Computed values

Formula	Symmetry	System	Theory	Remark	Result	experiment
Al$_4$PAs$_3$	P$\bar{4}$3m	-	PET-OMat-S (machine-learned potential)	-	Hill-averaged shear modulus G$_H$ 41.29 GPa; E$_{VRH}$ 103.7 GPa; second-order elastic constant C$_{11}$ 108.6 GPa; second-order elastic constant C$_{12}$ 51.76 GPa; second-order elastic constant C$_{44}$ 53.02 GPa; polycrystalline Poisson's ratio ν (Hill average) 0.256	-
Be$_3$CdO$_4$	I$\bar{4}$2m	-	PBE	-	Hill-averaged shear modulus G$_H$ 79.30 GPa; E$_{VRH}$ 205.4 GPa; second-order elastic constant C$_{11}$ 264.4 GPa; second-order elastic constant C$_{12}$ 128.2 GPa; second-order elastic constant C$_{13}$ 132.3 GPa	-
LiInSnO$_4$	Pmc2$_1$	-	SevenNet-l3i5 (machine-learned potential)	-	Hill-averaged shear modulus G$_H$ 51.87 GPa; E$_{VRH}$ 132.7 GPa; polycrystalline Poisson's ratio ν (Hill average) 0.279; longitudinal sound velocity v$_l$ (polycrystalline) 5.435 km/s; v$_t$ (polycrystal) 3.010 km/s; Debye characteristic temperature from elastic data 428.9 K	-
NaCuTaNbO$_6$	R3	-	SevenNet-l3i5 (machine-learned potential)	-	Hill-averaged shear modulus G$_H$ 50.22 GPa; E$_{VRH}$ 135.8 GPa; second-order elastic constant C$_{11}$ 241.1 GPa; second-order elastic constant C$_{12}$ 132.7 GPa; second-order elastic constant C$_{13}$ 110.6 GPa; second-order elastic constant C$_{33}$ 199.0 GPa	-
Hg$_3$NF$_3$	Pm$\bar{3}$m	-	PET-MAD-S 1.6 (machine-learned potential)	-	Hill-averaged shear modulus G$_H$ 20.05 GPa; E$_{VRH}$ 56.18 GPa; second-order elastic constant C$_{11}$ 134.1 GPa; second-order elastic constant C$_{12}$ 75.09 GPa; second-order elastic constant C$_{44}$ 15.40 GPa	-
LiAg$_2$Al	Fm$\bar{3}$m	lattice parameters set to LiAg$_2$In values	PET-MAD-S 1.6 (machine-learned potential)	-	Hill-averaged shear modulus G$_H$ 24.48 GPa; E$_{VRH}$ 59.23 GPa; second-order elastic constant C$_{11}$ 49.04 GPa; second-order elastic constant C$_{12}$ 26.49 GPa; second-order elastic constant C$_{44}$ 40.86 GPa; polycrystalline Poisson's ratio ν (Hill average) 0.210	-
hexagonal diamond Si	-	-	PBEsol	-	Hill-averaged shear modulus G$_H$ 60.76 GPa; E$_{VRH}$ 149.8 GPa; second-order elastic constant C$_{11}$ 185.6 GPa; second-order elastic constant C$_{12}$ 53.58 GPa; second-order elastic constant C$_{13}$ 37.84 GPa	Si (Fd-3m): shear modulus 66.2 GPa, Young's modulus 170 GPa
YAlO$_3$	R3m	-	PBE	-	Hill-averaged shear modulus G$_H$ 76.83 GPa; E$_{VRH}$ 200.2 GPa; second-order elastic constant C$_{11}$ 239.3 GPa; second-order elastic constant C$_{12}$ 115.1 GPa; second-order elastic constant C$_{13}$ 136.2 GPa	-
PdFe	P$\bar{6}$m2	-	EAM (force field)	-	Hill-averaged shear modulus G$_H$ 46.58 GPa; E$_{VRH}$ 127.4 GPa; second-order elastic constant C$_{11}$ 250.3 GPa; second-order elastic constant C$_{12}$ 157.2 GPa; second-order elastic constant C$_{13}$ 102.3 GPa; second-order elastic constant C$_{33}$ 229.0 GPa	-
CoPtSi$_2$	Pmn2$_1$	-	SevenNet-l3i5 (machine-learned potential)	-	Hill-averaged shear modulus G$_H$ 43.91 GPa; E$_{VRH}$ 121.0 GPa	-
diamond-cubic Ge	Fd-3m	-	PBE	-	Hill-averaged shear modulus G$_H$ 44.49 GPa; E$_{VRH}$ 107.3 GPa; ΔE relative to P43212 -141.1 meV/atom; polycrystalline Poisson's ratio ν (Hill average) 0.206; empirically estimated Vickers hardness 6.718 GPa; longitudinal sound velocity v$_l$ (polycrystalline) 4.889 km/s	shear modulus 56.4 GPa (isotropic-solid value), Young's modulus 131.6 GPa (isotropic aggregate from single-crystal elastic constants), Poisson's ratio 0.207 (isotropic average of measured elastic constants), microindentation hardness 7.644 GPa, longitudinal speed of sound 5400 m/s
trigonal Se	P3221	-	PET-MAD-S 1.6+D3(BJ) (machine-learned potential)	doubtful: it relaxed to a cell whose proportions differ from the given one's by over 8%	Hill-averaged shear modulus G$_H$ 7.80 GPa; E$_{VRH}$ 19.36 GPa; ΔE relative to P3121 0.31 meV/atom	shear modulus 6.6 GPa (trigonal gray, polycrystal), Young's modulus 24 GPa
Ag	-	-	SevenNet-l3i5 (machine-learned potential)	-	Hill-averaged shear modulus G$_H$ 21.60 GPa; E$_{VRH}$ 60.15 GPa; polycrystalline Poisson's ratio ν (Hill average) 0.393; longitudinal sound velocity v$_l$ (polycrystalline) 3.508 km/s; v$_t$ (polycrystal) 1.476 km/s; Debye characteristic temperature from elastic data 189.4 K	shear modulus 28 GPa (fcc), Young's modulus 83 GPa (bulk reference value), Poisson's ratio 0.364 (fcc, 293 K, annealed), longitudinal speed of sound 3.63 km/s (ultrasonic), transverse speed of sound 1660 m/s, Debye temperature 215 K (representative value)
PbB$_2$SnO$_6$	R$\bar{3}$	-	MACE-MPA-0 (machine-learned potential)	-	Hill-averaged shear modulus G$_H$ 46.44 GPa; E$_{VRH}$ 122.0 GPa; second-order elastic constant C$_{11}$ 222.0 GPa; second-order elastic constant C$_{12}$ 79.25 GPa; second-order elastic constant C$_{13}$ 79.80 GPa; second-order elastic constant C$_{33}$ 115.6 GPa	-
LuIn$_3$	Pm$\bar{3}$m	lattice parameters set to LaIn$_3$ values	MACE-MPA-0 (machine-learned potential)	-	Hill-averaged shear modulus G$_H$ 16.47 GPa; E$_{VRH}$ 40.38 GPa; second-order elastic constant C$_{11}$ 43.76 GPa; second-order elastic constant C$_{12}$ 14.97 GPa; second-order elastic constant C$_{44}$ 18.02 GPa; polycrystalline Poisson's ratio ν (Hill average) 0.226	-
TiGeSi$_2$O$_8$	Immm	-	MACE-MPA-0 (machine-learned potential)	-	Hill-averaged shear modulus G$_H$ 161.0 GPa; E$_{VRH}$ 395.5 GPa; polycrystalline Poisson's ratio ν (Hill average) 0.228; longitudinal sound velocity v$_l$ (polycrystalline) 9.913 km/s; v$_t$ (polycrystal) 5.883 km/s; Debye characteristic temperature from elastic data 930.4 K	-